{"formula": "TiW(100)", "sg": "Cmmm", "case": "6.3 Å slab", "xc": "r2SCAN", "density of states within about 0.2 eV of the Fermi level [states/eV per atom]": 1.601}
{"formula": "Li3Ag", "sg": "Fm-3m", "xc": "PBEsol", "density of states within about 0.4 eV of the Fermi level [states/eV per atom]": 0.374, "shear modulus (Hill average) [GPa]": 8.23, "Young's modulus (Hill average) [GPa]": 22.52, "highest zone-centre vibration of the computed cell [cm⁻¹]": 362.7, "Poisson's ratio (Hill average)": 0.368}
{"formula": "ordered Ba0.5Sr0.5TiO3", "sg": "Amm2", "case": "point defect N_O (site 4 of 4), 16.7% N-doped", "xc": "PBEsol", "net spin moment of the cell [μB]": 1}
{"formula": "W", "xc": "LDA", "density of states within about 0.2 eV of the Fermi level [states/eV per atom]": 0.486, "mean Fermi velocity [10⁵ m/s]": 8.100}
{"formula": "NaTl-type LiAl(110)", "case": "6.7 Å slab", "xc": "PBEsol", "work function [eV]": 4.1}
{"formula": "LiMgH3(11-20)", "sg": "R3c", "case": "5.0 Å slab", "xc": "HSE06", "electron affinity [eV]": 1.9}
{"formula": "In5GaAsSb5", "sg": "Cm", "xc": "r2SCAN", "energy of mixing from Ga6AsSb5 and In6AsSb5 in the Cm structure [meV/atom]": 20.35}
{"formula": "BN", "sg": "F-43m", "case": "point defect As_N, substituted fraction x = 1/27", "xc": "PBEsol", "substitution energy [eV]": 9.9}
{"formula": "PdCo2Si6(10-11)", "sg": "P-3m1", "case": "12.4 Å slab", "xc": "LDA", "work function [eV]": 5.1}
{"formula": "Ni2Ag3", "sg": "C2/m", "xc": "PBEsol", "volume [Å³/atom]": 14}
{"formula": "Ru3Ir", "sg": "P-3m1", "case": "point defect Fe_Ir, 12.5% Fe-doped", "xc": "r2SCAN", "lattice constant a [Å]": 2.713, "lattice constant c [Å]": 17.18, "mean distance from the doped site to its 12 nearest neighbours [Å]": 2.702, "change in volume per atom [%]": -0.371}
{"formula": "KFe2As2(101)", "sg": "I4/mmm", "case": "7.1 Å slab", "xc": "PBEsol", "surface energy [J/m2]": 1.0}
{"formula": "CsRb3", "sg": "Fm-3m", "case": "(110) surface, 8.0 Å film", "xc": "revPBE", "work function [eV]": 1.9}
{"formula": "ordered In0.25Ga0.5Al0.25P", "sg": "C2", "xc": "PBEsol", "volume [Å³/atom]": 21}
{"formula": "Hf2ZrSi3N8", "sg": "P1", "xc": "PBEsol", "mean distance from Zr to its 4 nearest neighbours [Å]": 2.098}
{"formula": "CrCS(100)", "sg": "Pmn21", "case": "7.2 Å slab", "xc": "PBE", "remark": "doubtful", "work function [eV]": 4.8}
{"formula": "ordered Ge0.125Si0.875", "sg": "P-43m", "case": "point defect P_Ge, substituted fraction x = 1/8", "xc": "GFN1-xTB (tight binding)", "calculated widest gap near the Fermi level [eV]": 0.220, "calculated gap between filled and empty levels [eV]": 0.000}
{"formula": "wurtzite InN", "sg": "P63mc", "case": "O substituting for N, 1 in 18", "xc": "r2SCAN", "lattice constant a [Å]": 3.557, "lattice constant c [Å]": 5.746, "mean distance from the doped site to its 4 nearest neighbours [Å]": 2.236, "change in volume per atom [%]": 0.628}
{"formula": "W2MoS3Se3", "sg": "Cm", "case": "two-dimensional structure, 2 monolayers", "xc": "PBE+D3(BJ)", "remark": "doubtful", "ionization potential [eV]": 5.4}
{"formula": "ordered Mg0.5Zn0.5O(11-20)", "sg": "R3m", "case": "9.7 Å slab", "xc": "PBEsol", "mean distance to the nearest neighbour [Å]": 1.926, "distance between the film's outermost nuclei [Å]": 8.104, "shortest distance between two atoms [Å]": 1.848}
{"formula": "CdTe", "xc": "PET-OMAD-S (machine-learned potential)", "volume [Å³/atom]": 34, "measured": "volume 34.01 Å³/atom (diffraction)"}
{"formula": "Na4RuPtSb4", "sg": "P-1", "xc": "BLYP", "density of states within about 0.4 eV of the Fermi level [states/eV per atom]": 0.477}
{"formula": "ordered CsMgBr1.5I1.5", "sg": "P-6m2", "xc": "BLYP+D3", "electron effective mass [m_e]": 0.29}
{"formula": "TaSTe(001)", "sg": "I-4m2", "case": "15.7 Å slab", "xc": "r2SCAN", "calculated band gap [eV]": 0.0}